First-principles data

According to DFT (PBE), rock-salt LiBr (space group Fm-3m) (at 10 GPa) has a calculated Eg of 5.70 eV. Experimentally, LiBr (Fm-3m) at ambient pressure has a band gap of 7.6 eV.
At the MACE-MPA-0 (machine-learned potential) level, VTaB2 (space group P-6m2, no. 187) shows an atomic volume of 13.3 A^3/atom.